DFT results

Q: What does SOGGA give for C16H12N8Se2 (P-1)?
A: The calculated direct gap Eg,dir is 1.945 eV.

Q: What does LDA (VWN) give for Sr4Se3 (R-3m)?
A: The average DOS within approximately ±0.2 eV of the Fermi level is 0.302 states/eV per atom.

Q: What does r²SCAN give for MoAsO5 (C2/c) (under 4 GPa)?
A: The a-axis lattice constant is 7.615 Å, the b-axis lattice constant is 7.042 Å, the lattice parameter c is 7.372 Å, the crystal density is 4.864 g/cm³, the average nearest-neighbor distance ⟨dNN⟩ is 1.743 Å and the mean distance d_avg of the 4 nearest atoms from the As site is 1.690 Å.

Q: What does GGA-PBEsol give for Ag3Li (Pm-3m)?
A: The volume per atom is 15.9 Å³/atom.

Q: What does evGW0@r2SCAN give for TeF6 (tellurium hexafluoride) (Im-3m) (under 6 GPa)?
A: The calculated bandgap is 11.09 eV.

Task: estimate the GGA-PBEsol result for GaMn2VO6 (R3) ((0001) in-plane biaxial strain of -0.8%).
Answer: volume per atom 9.9 Å³/atom

Task: estimate the GGA-PBEsol result for Sn2BiKO6 (R3).
Answer: calculated direct gap Eg,dir 2.300 eV

Task: estimate the PBEsol+D3(BJ) result for NaCsBr2 (P4/nmm).
Answer: mh* (harmonic average over directions) 1.132 m_0

Task: estimate the r2SCAN+rVV10+SOC result for C6H6INO (P21) (remark: doubtful).
Answer: electron effective mass m* 4.65 m_0

Task: estimate the r²SCAN result for Li4MnTe4 (I-42m).
Answer: C44 0.95 GPa and largest local magnetic moment (spin contribution) 3.784 Bohr magnetons

Task: estimate the r²SCAN result for MnCrV2 (Fm-3m).
Answer: a-axis lattice constant 5.749 Å, crystal density 7.299 g/cm³ and average nearest-neighbor distance ⟨dNN⟩ 2.489 Å

Q: What does rev-vdW-DF2 give for Ga3Pd2 (P63/mmc)?
A: The average DOS within approximately ±0.2 eV of the Fermi level is 0.369 states/eV per atom.

Task: estimate the GGA-PBEsol result for Zr2SnSrO6 (R3) (under 4 GPa).
Answer: electron effective mass m* 0.75 m_0

Q: What does SevenNet-0 (machine-learned potential) give for V2FeSi2 (P4/mbm) (remark: doubtful: it relaxed to a cell whose proportions differ from the given one's by over 8%)?
A: The heat of formation is -0.49 eV/atom.

Q: What does HSE give for Cd6S2Se3Te (Cm)?
A: The minimum distance from Se to its nearest neighbors is 2.626 Å and the maximum first-shell Se–neighbour separation r_max is 2.691 Å.

Task: estimate the DFT-LDA result for NiSb2O6 (nickel antimonate) (Cmmm).
Answer: average DOS within approximately ±0.4 eV of the Fermi level 0.218 states/eV per atom, spin polarization near the Fermi level -63.94 % and largest local magnetic moment (spin contribution) 1.574 Bohr magnetons
Experimentally, NiSb2O6 (P42/mnm) has an ordered moment of 1.6 μB (for Ni, 1.5 K, neutron powder diffraction).

Q: What does B3PW91 give for SnMgP2O8 (C2/m) ((010) in-plane biaxial strain of +1%)?
A: The calculated direct gap Eg,dir is 5.198 eV.

Task: estimate the PBEsol+D3 result for CaNaAs (F-43m).
Answer: volume per atom 26.6 Å³/atom

Q: What does WC give for MnAlPb (P4/nmm)?
A: The average DOS within approximately ±0.2 eV of the Fermi level is 0.523 states/eV per atom, the spin polarization near the Fermi level is 9.18 % and the largest local magnetic moment (spin contribution) is 2.311 Bohr magnetons.

Q: What does PET-OMat-S (machine-learned potential) give for CoFeSi (P3m1)?
A: The volume per atom is 10.9 Å³/atom.

Q: What does mTASK give for PtCoNb6 (Pm-3)?
A: The magnetic moment is 0.12 Bohr magnetons per atom.

Task: estimate the WC result for Pd6NiAg (P4/mmm) (+0.5% uniaxial strain along [001]) (remark: doubtful).
Answer: magnetic moment 0.17 Bohr magnetons per atom

Q: What does r²SCAN give for ErPdBi (F-43m)?
A: The average DOS within approximately ±0.2 eV of the Fermi level is 2.560 states/eV per atom, the average band velocity magnitude at EF is 0.431 10⁵ m/s, the spin polarization near the Fermi level is -95.73 % and the largest local magnetic moment (spin contribution) is 2.820 Bohr magnetons.

Q: What does r²SCAN give for PbCuHf (Pnma)?
A: The average DOS within approximately ±0.4 eV of the Fermi level is 0.494 states/eV per atom.